1T-PtS₂, (10-10) in-plane biaxial strain of +2% / GFN1-xTB (tight binding) / elastic strain energy: -189.6 meV atom⁻¹ / mean in-plane stress σ_∥ (positive = tensile): 3.898 GPa
C₈H₆N₂O₂Te₄ (P-1, No. 2), (010) in-plane biaxial strain of +1% / r2SCAN+D3(BJ) / D(E) averaged from about 0.4 eV below to about 0.4 eV above E_F: 0.088 states/eV per atom
In₂Ni₃Te₂ (C2/m, No. 12) / PBEsol / theoretical energy gap: 0.00 eV
WTl₃O₃F₃ (R3, No. 146), under 2 GPa pressure / AM05 / electron effective mass m*: 0.68 m0
C₆H₂B₂Cl₂O₄ (P-1, No. 2) / HSE06+BSE / ground-state direct-exciton binding energy: 1.620 eV / E_opt (first bright exciton): 3.062 eV / n(589 nm) with excitonic effects: 1.875
BaPdGa6 (P4/mmm), +1% biaxial strain in the (001) plane / LDA (remark: doubtful) / D(E) averaged from about 0.2 eV below to about 0.2 eV above E_F: 0.366 states/eV per atom
TaNb3B4 (Pm-3m) / WC / D(E) averaged from about 0.2 eV below to about 0.2 eV above E_F: 0.218 states/eV per atom
gray As, (0001) in-plane biaxial strain of -1.2% / r2SCAN+D3(BJ) / volume per atom: 21.6 Å³/atom [lab value: unstrained As (R-3m): volume 21.53 Å³/atom (diffraction)]